Calculated properties

Formula; Symmetry; System; Theory; Calculated Eg^dir [eV]; experiment
AlGaIn2S6; P-6m2; at 0.5 GPa; GW (G0W0@PBE); 0.952; -
AlInSe3; R-3c; at 8 GPa; HSE06; 1.080; -
Al2Ga3InP2As4; P1; +2% [100] uniaxial strain, lateral dimensions fixed; r²SCAN; 1.412; -
B1 LiCl; -; under biaxial strain of +1.6% in the (110) plane; GW (G0W0@PBE); 8.972; unstrained LiCl (NaCl structure, Fm-3m): band gap = 9.3 eV
SiO2; C2; -; HSE06@PBE; 7.483; SiO2 (P42/mnm): optical gap = 8.75 eV (single crystal, 290 K, optical absorption threshold)
TiSi2O6; C2; [010] axis strained uniaxially by +2%; B3LYP; 6.449; -
Mo2S3Se; P3m1; -1% uniaxial strain along [0001]; PBE+D3(BJ); 1.320; -
HgTe; P3221; -; LDA; 0.586; HgTe (zincblende, F-43m): band gap = 0.0 eV (298 K, zero-gap, direct)